First-principles data

ilmenite-type MgSnO3 was studied in r2SCAN meta-GGA, where its volume equals 11.2 Å3/atom.

hexagonal Na3P in No. 194 (+2% biaxial strain in the (0001) plane) was studied in DFT (PBEsol), where its volume equals 23.7 Å3/atom. Measurements on unstrained Na3P (P63/mmc) find a volume of 23.32 Å³/atom (165 K, diffraction).

Within DFT (PBEsol), TaSi (tantalum silicide) in No. 221 (remark: doubtful) is found to have a Fermi velocity averaged over the Fermi surface of 4.928 10⁵ m/s.

Within DFT (PBEsol), the Ir-Rh-Ag compound Ir2RhAg in No. 156 is found to have a formation enthalpy of 0.15 eV per atom.